Calculated properties

- ZnN6 (P1), P on the N site (PN) (site 5 of 8), 1 out of 24: HISS calculated widest gap near the Fermi level 3.797 eV, calculated gap between filled and empty levels 3.797 eV
- CdHg2Zn3Te6 (Pmm2): MACE-MPA-0 (machine-learned potential) volume 33.2 Å³ per atom
- PtPd4Bi (C2/m): optB88-vdW density of states within about 0.4 eV of the Fermi level 0.787 states/eV per atom
- FeGa (R-3m), Mg on the Ga site (MgGa) (site 1 of 3), 1 out of 13: SevenNet-l3i5 (machine-learned potential) substitution energy 1.33 eV
- V3Rh5 (Amm2), neutral vanadium-on-Rh antisite defect (site 3 of 3), periodic cell with 32 atoms: DFT (PBEsol) density of states within about 0.4 eV of the Fermi level 1.072 states/eV per atom
- KInTe2 (I4/mcm): DFT (PBEsol) volume 33.2 Å³ per atom; vs experimental value: volume 33.78 Å³/atom (296 K, diffraction)
- ordered CdSn0.5Si0.5As2 (I-4): DFT (PBEsol) calculated gap between filled and empty levels 0.091 eV
- SrMgZn (P31m), neutral Mg interstitial (Mg_{i}), periodic cell with 27 atoms: hybrid DFT (HSE06) density of states within about 0.4 eV of the Fermi level 0.576 states/eV per atom
- Mg3La3Au2In (P-62m), (10-10) surface, 13.1 Å film: DFT (PBEsol) surface energy 1.08 J/m²
- CrRh3 (Pm-3m), Ru on the Rh site (RuRh), 1 out of 24: DFT (r2SCAN) (remark: doubtful) lattice constant a 3.786 Å, mean distance from the doped site to its 12 nearest neighbours 2.669 Å, change in volume per atom 0.033 %
- MgZnBi (C2/m): DFT (LDA) density of states within about 0.2 eV of the Fermi level 0.273 states/eV per atom
- Y2CrMnO6(0 1 0) (P21/c), 5.6 Å thick film: hybrid DFT (HSE06) (remark: not the ground state) surface energy 1.27 J/m²
- ordered Sr2Al2.5Ga0.5 (Amm2): SG4 (remark: doubtful: the cell and its end members may not have kept one structure) energy of mixing from Sr2Ga3 and Sr2Al3 in the Cmcm structure 7.160 meV/atom
- TaMo4S10 (Cm), neutral S vacancy (VS) (site 6 of 10), relative to the pure elements, supercell of 30 atoms: HSE06+D3(BJ) (remark: doubtful: it includes the strain energy of another functional's geometry) formation energy 3.80 eV
- NaSO2Br(0 1 0) (P21/m), 11.0 Å thick film: DFT (r2SCAN) calculated band gap 2.42 eV
- V2FeS4 (Pm): DFT (r2SCAN) volume 16.2 Å³ per atom
- SrMg2Ir2, (100) film, about 11 Å thick (on the ordered crystal's own axes), with Ru for the outermost Ir: HISS largest spin moment on one atom 1.561 μB
- NpRh2Ge2 (I4/mmm): DFT (r2SCAN) density of states within about 0.4 eV of the Fermi level 0.621 states/eV per atom, spin polarisation near the Fermi level 31.64 %, largest spin moment on one atom 3.862 μB
- La7In (Fm-3m), neutral In vacancy (VIn), periodic cell with 32 atoms: mBEEF density of states within about 0.4 eV of the Fermi level 1.359 states/eV per atom
- Ga6AlInAs7Sb (Cm): TASK calculated band gap 1.19 eV
- ScCuSnS3(1 1 0) (Cmc21), 10.8 Å thick film: DFT (r2SCAN) ionization energy 5.27 eV
- AuAg(1 1 0) (Pmma), 12.2 Å thick film: DFT (r2SCAN) surface energy 1.08 J/m²
- Ni3C (R-3c): N12 density of states within about 0.4 eV of the Fermi level 0.577 states/eV per atom
- PbMn2Br6 (C2/m), sheet, N = 2 layers: DFT (LDA) magnetic moment 1.11 μB per atom
- BaAgBiTe3(0 1 0) (P21/m), 6.8 Å thick film: hybrid DFT (HSE06) ionization energy 4.84 eV
- La4Pd2Sn5 (C2/m), (110) surface, 8.6 Å film: hybrid DFT (HSE06) work function 3.84 eV
- WIrCo2, (010) film, thickness ≈ 9 Å, indexed as {10-10} in the underlying hexagonal cell, Ni substituted for the outermost Ir: DFT (r2SCAN) (remark: doubtful) work function 4.71 eV
- LaIr2GeSi(1 0 0) (I4mm), 16.5 Å thick film: DFT (r2SCAN) density of states within about 0.2 eV of the Fermi level 0.434 states/eV per atom
- Nb2O3 (R-3): DFT (r2SCAN) (remark: doubtful: the gap is so narrow that the bands may be inverted) hole mass (harmonic mean over directions) 1.158 m_e
- ordered NaTa0.5Nb0.5O3 (R3): SCAN volume 11.9 Å³ per atom
- YZnSbO(1 0 0) (P4/nmm), 8.1 Å thick film: MACE-MPA-0 (machine-learned potential) surface energy 0.65 J/m²
- In6AsSb5 (P4mm), Pb on the In site (PbIn) (next to 2 In and 8 Sb), 1 out of 12: r2SCAN+rVV10 substitution energy 0.08 eV